DFT results

hexagonal NaLiO2 in P63/mmc / rSCAN (remark: doubtful) / hole eff. mass (directional harmonic avg.) 2.309 mₑ
BiNbSe4, two-dimensional structure, εyy = +1.5%, other strain components zero, y in-plane and ⊥ shortest lattice vector / LDA / E_vac − EF 5.8 eV
MgCd2ZnS4 in P3m1 / MACE-MPA-0+D3(BJ) (machine-learned potential) / bulk modulus B0 60 GPa
B3NPAs in P3m1 / PBEsol / formation energy per atom -0.1 eV/atom
rhombohedral InGaScAlO6 in R3, uniaxial [0001] strain of -1.5% / PBE / strain-induced change in total energy 1.834 meV atom⁻¹ / σ_uniaxial (tensile > 0) -3.339 GPa
trigonal HgZn2SeTe2 in P3m1, (10-10) in-plane biaxial strain of +3% / PBEsol (remark: without LO-TO splitting) / ω_max(Γ) 199 cm^-1
tetragonal Ga7AlSb8 in P-4m2 / rSCAN (remark: doubtful: it includes the strain energy of another functional's geometry) / formation energy per atom -0.2 eV/atom
monoclinic SnGe2SiO8 in C2/m, (001) in-plane biaxial strain of -3% / MACE-MPA-0 (machine-learned potential) / strain-induced change in total energy 22.27 meV atom⁻¹ / mean in-plane stress σ∥ (positive = tensile) -12.21 GPa
monoclinic Ge2InSb3Te4Se4 in Cm, constrained to the Ge2BiSb3Te4Se4 lattice / r²SCAN / theoretical band gap Eg 0.0 eV
Mg2Cd3Zn3O8 in P3m1 / LDA / volume 13 Å³ per atom
rhombohedral Ti2CN in R-3m / r²SCAN / volume 10 Å³ per atom
rhombohedral In2Al3P4As in R3m, constrained to the Ga2Al3P4As lattice / r²SCAN / lowest optical phonon frequency at Γ (imaginary shown as negative) 39.14 cm^-1 / mean clamped-ion dielectric constant 8.078 / orientationally averaged refractive index in the long-wavelength limit 2.842 / optical birefringence (extraordinary minus ordinary) 0.040
orthorhombic LiInSn2O6 in Pmm2 / PBEsol / a-axis lattice constant 3.453 Å / b lattice parameter 7.924 Å / unit-cell edge length c 5.038 Å / density 5.483 g/cm3 / average nearest-neighbour interatomic distance 2.005 Å
cubic LaH2 / r²SCAN / C44 51.50 GPa / Poisson's ratio (Hill) 0.260 / longitudinal wave speed cL in a polycrystal 4.686 km/s / polycrystalline shear wave velocity 2.670 km/s / Debye temperature from elastic wave velocities 357.0 K; vs experimental value: Debye temperature 243 K
orthorhombic Zr2TaNbN4 in Pmm2, (001) in-plane biaxial strain of +2% / LDA / electronic density of states near the Fermi level (within about 0.2 eV) 0.336 states/eV per atom
rhombohedral InGa3P2Sb2 in R3m, constrained to the InAl3P2Sb2 lattice / r²SCAN / average nearest-neighbour interatomic distance 2.483 Å / mean Ga-site bond distance (CN = 4) 2.549 Å
hexagonal WCr3N4 in P-6m2, (11-20) in-plane biaxial strain of -1.6% / SevenNet-0 (machine-learned potential) / strain-induced change in total energy 6.312 meV atom⁻¹ / mean in-plane stress σ∥ (positive = tensile) -6.642 GPa
Sr2PdZnSi6 in Cm, at 20 GPa / PBE / maximum first-shell bond length around silicon 2.410 Å / dilatation ΔV/V -16.15 %
Sr2CoMnO5 in P4/mmm, -1.2% uniaxial strain along [001] / revPBE / theoretical band gap Eg 0.0 eV
orthorhombic TiMnO4 in Cmmm / PBEsol / volume 10 Å³ per atom
NbW3S8 in Imm2, -2% biaxial strain in the (010) plane / rev-vdW-DF2 / volume 18 Å³ per atom
monoclinic TiWO5 in Pm / PBEsol (remark: doubtful: it relaxed to a cell whose proportions differ from the given one's by over 8%) / formation energy per atom -2.5 eV/atom
HfNb2VC4 in R3m / LAK / electronic density of states near the Fermi level (within about 0.2 eV) 0.389 states/eV per atom
monoclinic Rb3NiO3 in P21/c / PBE+U / a-axis lattice constant 6.826 Å / b lattice parameter 11.53 Å / unit-cell edge length c 7.501 Å / β (conventional cell) 103.1 degrees
orthorhombic ZnSnPAs in I212121, (001) in-plane biaxial strain of +2% / PET-MAD-S 1.6 (machine-learned potential) / volume 24 Å³ per atom
polar orthorhombic ZrO2 / mBJ / theoretical band gap Eg 4.8 eV; vs experimental value: ZrO2 (phase not stated): band gap 5.8 eV (indirect)
trigonal AgSn in P3m1 / r²SCAN / volume 22 Å³ per atom
monoclinic Ta2WMoS8 in Cm / LDA / formation energy per atom -1.3 eV/atom
trigonal ZrSiC2 in P3m1 / HSE06@PBE / theoretical band gap Eg 1.5 eV
wurtzite GaAs, uniaxial [11-20] strain of +2.4% / GFN1-xTB (tight binding) / volume 24 Å³ per atom; vs experimental value: unstrained GaAs (F-43m): volume 22.59 Å³/atom (diffraction)
zinc-blende CdTe in F-43m, +1% biaxial strain in the (110) plane / PBE / lowest optical phonon frequency at Γ (imaginary shown as negative) 130.0 cm^-1
Rb2CaHfSe4 in C2/m, +2.4% uniaxial strain along [100] / PBEsol / strain-induced change in total energy 2.825 meV atom⁻¹ / σ_uniaxial (tensile > 0) 1.367 GPa